Computed values

Formula	Symmetry	System	Theory	Remark	Result	experimental value
Ga₂Se₂S	P1	V(S)⁰ center (site 2 of 2), calculated in a cell of 30 atoms	HSEsol	-	calculated largest gap near EF 2.114 eV; calculated electronic gap between occupied and empty levels 2.114 eV	-
ordered SiAs₀.₅P₀.₅	-	P(As)⁰ center (site 2 of 3) in a sheet, calculated in a cell of 36 atoms	LDA	doubtful	calculated largest gap near EF 1.739 eV; calculated electronic gap between occupied and empty levels 1.739 eV	-
Hf₂TiVO₈	P2/m	-	r²SCAN+rVV10	doubtful	calculated largest gap near EF 0.690 eV	-
Na₁₄Mn₂O₉	P3̄	As(O) center (site 3 of 3), 1 in every 9 substituted	HSE03	-	calculated largest gap near EF 0.400 eV; calculated electronic gap between occupied and empty levels 0.000 eV; net spin magnetization integrated over the cell 9 μB; highest spin magnetic moment among all atomic sites 4.134 μB	-
ordered PbTe₀.₅S₀.₅	R3̄m	Se(S) center, -1.5% biaxial strain in the (0001) plane (cubic {111}), 25% Se substitution	PBEsol	-	calculated largest gap near EF 0.270 eV; calculated electronic gap between occupied and empty levels 0.270 eV	-
Cs₂AgYBr₆	Fm3̄m	Hᵢ⁰ center, calculated in a cell of 30 atoms	PBE0	-	calculated largest gap near EF 4.589 eV; calculated electronic gap between occupied and empty levels 4.589 eV; net spin magnetization integrated over the cell 1 μB; highest spin magnetic moment among all atomic sites 0.777 μB	-
Be2GeSiAs4	I-4	neutral Si-on-Be antisite (site 2 of 2), 40-atom cell	PBE+D3(BJ)	-	calculated largest gap near EF 0.420 eV; calculated electronic gap between occupied and empty levels 0.000 eV	-
ScNbO4	P21	neutral O interstitial, 24-atom cell	r2SCAN	-	calculated largest gap near EF 3.051 eV; calculated electronic gap between occupied and empty levels 3.051 eV	undoped ScNbO4 (monoclinic wolframite-type, P2/c): band gap = 4.8 eV (powder, UV-vis diffuse reflectance)
MgCd3Zn4O8	P3m1	neutral O vacancy (next to 3 Cd and 1 Zn), 32-atom cell	HSE06@PBE	-	calculated largest gap near EF 1.520 eV; calculated electronic gap between occupied and empty levels 1.520 eV	-
GeSb2SeTe3	-	Sn substituting for Sb (next to 6 Te) in a sheet, 12.5% Sn	r2SCAN	-	calculated largest gap near EF 0.528 eV; calculated electronic gap between occupied and empty levels 0.000 eV	-
Bi₂Sb₂S₃Te₃	-	Mg(Bi) center in a sheet, 1 in every 4 substituted	PBEsol	-	calculated largest gap near EF 0.667 eV; calculated electronic gap between occupied and empty levels 0.000 eV	-
wurtzite germanium carbide	P6₃mc	P(Ge) center, 1 in every 24 substituted	PBEsol	-	calculated largest gap near EF 2.198 eV; calculated electronic gap between occupied and empty levels 0.000 eV	-
In3GaTeSe3	P3m1	neutral In-on-Ga antisite, 32-atom cell	HSE06@PBE	-	calculated largest gap near EF 0.943 eV; calculated electronic gap between occupied and empty levels 0.943 eV	-
Ga₂AlInO₆	R3	-	r2SCAN	-	calculated largest gap near EF 3.358 eV; calculated electronic gap between occupied and empty levels 3.358 eV	-
GaB₂Al₃N₆	P31m	Ga(B)⁰ center, calculated in a cell of 36 atoms	PBE+D3(BJ)	-	calculated largest gap near EF 3.909 eV; calculated electronic gap between occupied and empty levels 3.909 eV	-
niobium dioxide	I4₁/a	-	PBEsol	-	calculated largest gap near EF 1.530 eV; calculated electronic gap between occupied and empty levels 0.148 eV	NbO2 (distorted rutile (low-temperature tetragonal), I41/a): band gap = 0.57 eV (film, 20 nm, FTIR reflectance and transmittance)
GeSi₅	Imm2	-	r²SCAN0	-	calculated largest gap near EF 1.991 eV; calculated electronic gap between occupied and empty levels 1.991 eV	-
MnIn2O4	Fd-3m	neutral Mn-on-In antisite, 28-atom cell	HSE03	-	calculated largest gap near EF 1.681 eV; calculated electronic gap between occupied and empty levels 1.681 eV; net spin magnetization integrated over the cell 4 μB; highest spin magnetic moment among all atomic sites 4.541 μB	-
calcium cyanamide	R3̄m	Oᵢ⁰ center, calculated in a cell of 32 atoms	HSE06@PBE	-	calculated largest gap near EF 4.192 eV; calculated electronic gap between occupied and empty levels 4.192 eV	-
ordered Sn₀.₂₅Ge₀.₃₇₅Si₀.₃₇₅	P1	-	PBE	-	calculated largest gap near EF 0.205 eV; calculated electronic gap between occupied and empty levels 0.205 eV	-
CdPSe₃	R3̄	S(P) center, dopant: S, 12.5%	HSE06	doubtful	calculated largest gap near EF 0.906 eV	undoped CdPSe3 (rhombohedral, R-3): band gap = 2.28 eV
Lu3GaO6	R-3	neutral O vacancy (site 1 of 2), 40-atom cell	revPBE+D3(BJ)	-	calculated largest gap near EF 2.906 eV; calculated electronic gap between occupied and empty levels 2.906 eV	-
InAlS₃	P6₃/mmc	-	r²SCAN+D3(BJ)	-	calculated largest gap near EF 1.734 eV; calculated electronic gap between occupied and empty levels 1.734 eV	-
MoSSe	P6̄m2	Sb(Se) center, +2% biaxial strain in the (0001) plane, 1/8 doping	HSE06	-	calculated largest gap near EF 0.652 eV; calculated electronic gap between occupied and empty levels 0.000 eV	MoSSe (Janus 1H monolayer, P3m1): optical gap = 1.75 eV (monolayer, 77 K, photoluminescence)
platinum disulfide	-	V(Pt)⁰ center in a sheet, calculated in a cell of 36 atoms	HSE06	-	calculated largest gap near EF 1.076 eV; calculated electronic gap between occupied and empty levels 0.471 eV; net spin magnetization integrated over the cell 4 μB; highest spin magnetic moment among all atomic sites 0.377 μB	-
BaHCl	P4/nmm	neutral H interstitial, 24-atom cell	HSE06@PBE	-	calculated largest gap near EF 3.087 eV; calculated electronic gap between occupied and empty levels 0.923 eV; net spin magnetization integrated over the cell 1 μB; highest spin magnetic moment among all atomic sites 0.058 μB	-
ScIn2AlN4	P-42m	Cd substituting for In, 6.25% Cd	HSE06	-	calculated largest gap near EF 1.563 eV; calculated electronic gap between occupied and empty levels 0.474 eV; net spin magnetization integrated over the cell 1 μB; highest spin magnetic moment among all atomic sites 0.155 μB	-
HgZn₅SeTe₅	P3m1	Cu(Zn) center (site 2 of 5), 1 in every 15 substituted	RPBE	doubtful: the moment doesn't fit the electron count, so bands are partly filled on this k-mesh	calculated largest gap near EF 0.760 eV; calculated electronic gap between occupied and empty levels 0.000 eV	-
Cd5BeS3Se3	P3m1	-	HSEsol	-	calculated largest gap near EF 1.448 eV; calculated electronic gap between occupied and empty levels 1.448 eV	-
4H-zinc sulfide	-	In(Zn) center (site 1 of 2), 1 in every 16 substituted	PBEsol+D3	doubtful: the moment doesn't fit the electron count, so bands are partly filled on this k-mesh	calculated largest gap near EF 1.682 eV; calculated electronic gap between occupied and empty levels 0.000 eV	undoped ZnS (4H, P63mc): band gap = 3.85 eV
ordered Cd₀.₅Zn₀.₅Se	R3m	-	HSE06@PBE	-	calculated largest gap near EF 1.518 eV; calculated electronic gap between occupied and empty levels 1.518 eV	Cd0.5Zn0.5Se (alloy, F-43m): band gap = 2.1 eV (experimental value quoted from Adachi's 2009 compilation)
ordered Ga₁.₅Al₀.₅O₃	R3	V(O)⁰ center (site 1 of 2), calculated in a cell of 40 atoms	PBE	-	calculated largest gap near EF 2.486 eV; calculated electronic gap between occupied and empty levels 2.486 eV	Ga1.5Al0.5O3 (alloy, monoclinic beta, C2/m): band gap = 5.15 eV (film, XPS energy loss onset)